With HSE06, we obtain for K3RbSeTe4 [Imm2, No. 44] a calculated smallest direct gap of 1.190 eV.
With PBE+D3(BJ), we obtain for Hf5S6Se2Te2 [Cm] (+2% uniaxial strain along [100], other dimensions held) an average nearest-neighbor distance ⟨dNN⟩ of 2.591 Å, a minimum first-shell coordination distance d_min of Hf of 2.510 Å and a longest Hf–X distance (X = first-shell neighbor) of 2.897 Å.
With PBEsol, we obtain for S2Zr [P21/c, No. 14] (+1.2% biaxial strain parallel to (001)) an effective mass of electrons of 0.62 mₑ.
Calculations on W6Mo [Fmmm] (+1.5% uniaxial strain along [010]) with r2SCAN+rVV10 yield a calculated energy gap of 0.00 eV.
With rVV10, we obtain for MoNbS4 [P-6m2, No. 187] a heat of formation of -1.05 eV/atom.
Calculations on 4H-SiC [P63mc] (started as P63mc (form 1)) with rVV10 yield a ΔE relative to P-6m2 of -1903 meV atom⁻¹.
With PBEsol, we obtain for LiRbSe2 [P63/mmc, No. 194] (at the lattice parameters of KLiSe2) an average nearest-neighbor distance ⟨dNN⟩ of 2.794 Å and a mean distance d_avg of the 6 nearest atoms from the Rb site of 3.084 Å.
With MACE-MPA-0 (machine-learned potential), we obtain for Tl [Im-3m] a V/N of 31.7 Å³ per atom. Measurements on it find a volume of 29.25 Å³/atom (diffraction).
With LDA, we obtain for hawleyite (CdS) (-1.5% biaxial strain parallel to (111)) a calculated smallest direct gap of 0.740 eV. In experiments on unstrained CdS (sphalerite, F-43m), the band gap is 2.42 eV (298 K).
With PBEsol, we obtain for SiTi [Cmmm, No. 65] (+2.4% biaxial strain parallel to (100), zero out-of-plane strain) an average nearest-neighbor distance ⟨dNN⟩ of 2.650 Å, a minimum first-shell coordination distance d_min of Si of 2.650 Å and a longest Si–X distance (X = first-shell neighbor) of 2.867 Å.
With PET-OMat-S (machine-learned potential), we obtain for C2CrNb3 [Cm, No. 8] a heat of formation of -0.32 eV/atom.
Calculations on hexagonal close-packed Zn with PBEsol yield an electronic DOS in a window of about ±0.2 eV centered on the Fermi energy of 0.195 states/eV per atom, an avg. Fermi velocity vF of 14.38 10⁵ m/s and a melting point of 673.6 K. Experimentally, it has a melting point of 419.5 °C (hcp).
With PBEsol, we obtain for Zr3TiO8 [P-4m2] (at 5 GPa) a V/N of 10.4 Å³ per atom.
Calculations on Al6Cu2Mn3Pt [P2/m, No. 10] (under 4.5 GPa) with PBE yield an a-axis length of 7.309 Å, a unit-cell edge length b of 2.786 Å, a unit-cell edge length c of 8.327 Å, a calculated density of 6.870 g/cm³, an average nearest-neighbor distance ⟨dNN⟩ of 2.563 Å and a mean distance d_avg of the 12 nearest atoms from the Pt site of 2.691 Å.
Calculations on NbO6Rb2V [Fm-3m, No. 225] with LDA (remark: doubtful: it includes the strain energy of another functional's geometry) yield a heat of formation of -2.59 eV/atom.
Calculations on SrCaCu2O4 [P4/mmm] (-3% biaxial strain in the (110) plane, other dimensions held) with PBEsol yield an average nearest-neighbor distance ⟨dNN⟩ of 2.046 Å, a minimum first-shell coordination distance d_min of Sr of 2.540 Å and a longest Sr–X distance (X = first-shell neighbor) of 2.540 Å.